First-principles data

Calculations on β-MoB2 in R-3m with r2SCAN yield a mean linear thermal expansion (100 K) of 1.3 ppm/K, a mean linear thermal expansion (200 K) of 3.3 ppm/K, a mean linear thermal expansion (300 K) of 4.8 ppm/K, a mean linear thermal expansion (400 K) of 5.7 ppm/K, a mean linear thermal expansion (500 K) of 6.2 ppm/K and a mean linear thermal expansion (700 K) of 6.8 ppm/K. Experiment gives it a linear thermal expansion coefficient of 6.8 10⁻⁶/K (powder, along c, 300 K, high-temperature X-ray diffraction).

With r²SCAN+rVV10, we obtain for Ga2Te3 in Cc (T/K = 300) a median free path (heat carriers) of 67 nm, a median speed (heat carriers) of 1.7 km/s and a median lifetime (heat carriers) of 37 ps.

With r²SCAN+rVV10 and r²SCAN, we obtain for Ag2SiTe3 in Cc an elastic constant (C11) of 57.2 GPa, an elastic constant (C12) of 29.3 GPa, an elastic constant (C13) of 26.1 GPa, an elastic constant (C22) of 76.0 GPa, an elastic constant (C23) of 32.0 GPa and an elastic constant (C33) of 67.2 GPa.

With r2SCAN, we obtain for RbBeF3 in P212121 a highest phonon frequency of 1016 cm-1, a highest longitudinal phonon frequency at gamma of 1016 cm-1, a mean phonon frequency of 334 cm-1, a Debye temperature of the mean phonon frequency of 640 K, a widest phonon gap of 64 cm-1 and a zero point energy of 62.0 meV/atom.